Calculations on Mg2PtSi2 [P4/mbm, No. 127] with mBEEF yield a formation energy of -0.49 eV/atom. Calculations on LiAgPb2I6 [R3, No. 146] with PBEsol yield a static dielectric constant of 18.3. Calculations on Cs2RbKCl3F [Pm] with PBEsol+D3(BJ) yield a volume of 32.0 Å³/atom. With mBEEF, we obtain for HfRuIrAl [F-43m] a volume of 14.8 Å³/atom. With LDA, we obtain for MgIn4As4Se [R3m, No. 160] (remark: doubtful: it includes the strain energy of another functional's geometry) a formation energy of -0.37 eV/atom. With HSE06, we obtain for Ca4AsPF2 [Pmm2] a calculated band gap of 1.71 eV. With MS1, we obtain for Fe3PtPd2 [Cmmm, No. 65] (remark: doubtful: it includes the strain energy of another functional's geometry) a formation energy of -0.23 eV/atom. Calculations on Y6AlSn [P4/mmm, No. 123] with PBEsol yield a bulk modulus of 55 GPa. With r2SCAN, we obtain for In4Sb3Bi [P-43m, No. 215] (+3% isotropic strain within the (001) plane) a density of 5.802 g/cm³, a mean distance to the nearest neighbour of 2.881 Å, a shortest distance from In to its first shell of neighbours of 2.873 Å, a longest distance from In to its first shell of neighbours of 2.925 Å and a strain normal to the (001) plane of -3.353 %. With r2SCAN, we obtain for cubic BaF2 [Fm-3m, No. 225] a volume of 19.7 Å³/atom. Experimentally, it has a volume of 19.86 Å³/atom (diffraction). Calculations on Ti5Ga [Cmmm, No. 65] with PBEsol+DMFT yield a largest lasting moment of a d shell in the paramagnet of 0.274 μB, a largest instantaneous moment of a d shell of 1.678 μB and a mass enhancement of the quasiparticles of 1.244. Calculations on Ca2RuRhGe2 [P-4m2, No. 115] (using the Sr2RuRhGe2 cell parameters) with PBEsol+SOC yield a calculated band gap of 0.00 eV. Calculations on Rb4HCl2Br [P2/m, No. 10] with vdW-DF-cx (remark: doubtful) yield an electron effective mass of 0.91 m_e. With SOGGA11, we obtain for Ag3PS4 [P-43m, No. 215] ((111) in-plane biaxial strain of +1.5%, no out-of-plane cell relaxation) a lowest optical phonon at the zone centre (negative if imaginary) of 18.79 cm⁻¹. Calculations on ordered Ba2Sb0.5As0.5 [Cmcm, No. 63] with rVV10 (remark: doubtful: it includes the strain energy of another functional's geometry) yield an energy of mixing from Ba2As and Ba2Sb in the I4/mmm structure of 11.86 meV/atom. Calculations on Cs2KCo3Se6 [C2/m] (+1.2% biaxial strain in the (100) plane) with evGW0@r2SCAN yield a calculated smallest direct gap of 1.780 eV.